First-principles data

B4PrRe4 (P42/n, tetragonal) by r2SCAN meta-GGA -> average volume per atom 13.1 Å^3/atom
As4CdSi2Zn (I-4, tetragonal) by r2SCAN meta-GGA -> average volume per atom 22.7 Å^3/atom
Na6PS8V (P-4, tetragonal) by HSE06 hybrid DFT -> average volume per atom 21.8 Å^3/atom
Al3NiSr (I4mm, tetragonal) by r2SCAN meta-GGA -> average volume per atom 19.7 Å^3/atom
silver tricyanomethanide (Ima2, orthorhombic) by r2SCAN+rVV10 -> average volume per atom 14.8 Å^3/atom
B3KSe5 (P21212, orthorhombic) by r2SCAN meta-GGA -> average volume per atom 24.9 Å^3/atom
NNbTc (P4/mmm, tetragonal) by r2SCAN meta-GGA -> average volume per atom 12.1 Å^3/atom
AlBr15ClN16NbTi14 (P4mm, tetragonal) by r2SCAN+rVV10 -> average volume per atom 20.8 Å^3/atom
Hf2Si3 (I-4m2, tetragonal) by r2SCAN+rVV10 -> average volume per atom 16.4 Å^3/atom
BMoO3 (R-3c, rhombohedral) by DFT (PBEsol) -> average volume per atom 9.8 Å^3/atom
In4S5 (R-3m, rhombohedral) by r2SCAN meta-GGA -> average volume per atom 22.8 Å^3/atom
Ge3Se2Te (P3m1, trigonal) by HSE06+D3 -> average volume per atom 24.3 Å^3/atom
Mg2O8Si3 (C2/m, monoclinic) by r2SCAN meta-GGA -> average volume per atom 9.0 Å^3/atom
Li2YScC2 (R3m) by HSEsol -> average volume per atom 13.5 Å^3/atom
BiLaPd (F-43m, cubic) by r2SCAN meta-GGA -> average volume per atom 27.7 Å^3/atom
Eu2HoTaO6 (P21/c) by r2SCAN meta-GGA -> average volume per atom 13.8 Å^3/atom
Fe4O5 (Cmcm, orthorhombic) by r2SCAN+U -> average volume per atom 10.0 Å^3/atom [observed: volume = 9.94 Å³/atom (diffraction)]
NiPd3O4 (Pmmm) by r2SCAN+U -> average volume per atom 12.2 Å^3/atom
CsRbHfMoN4 (P213) by r2SCAN meta-GGA -> average volume per atom 20.8 Å^3/atom
RbS2SnTeTl (Pnma, orthorhombic) by optB86b-vdW -> average volume per atom 33.0 Å^3/atom
CdMnO3 (Pnma) by r2SCAN+U -> average volume per atom 10.3 Å^3/atom
N3Nb2 (Pnma, orthorhombic) by r2SCAN meta-GGA -> average volume per atom 10.0 Å^3/atom
V2ReH (I-4m2) by r2SCAN meta-GGA -> average volume per atom 10.8 Å^3/atom
Mo3O14V2 (P1, triclinic) by r2SCAN+U -> average volume per atom 13.2 Å^3/atom
O26Sn7Ti6 (P21, monoclinic) by r2SCAN meta-GGA -> average volume per atom 11.3 Å^3/atom
As2Cd3GaInSSe2 (Cm, monoclinic) by r2SCAN meta-GGA -> average volume per atom 26.7 Å^3/atom
Ga2GePt2 (P-3m1, trigonal) by r2SCAN meta-GGA -> average volume per atom 16.8 Å^3/atom
GeO4Pt (Fdd2, orthorhombic) by r2SCAN meta-GGA -> average volume per atom 10.1 Å^3/atom
silicon diselenide (I-4, tetragonal) by HSE06 hybrid DFT -> average volume per atom 45.9 Å^3/atom [observed: SiSe2 (Ibam): volume = 28.25 Å³/atom (diffraction)]
F6GaP (R-3, rhombohedral) by r2SCAN meta-GGA -> average volume per atom 13.2 Å^3/atom
C3SiTi2 (R3m, rhombohedral) by r2SCAN meta-GGA -> average volume per atom 10.3 Å^3/atom
nickel orthotitanate (Fd-3m, cubic) by r2SCAN+U+rVV10 -> average volume per atom 10.3 Å^3/atom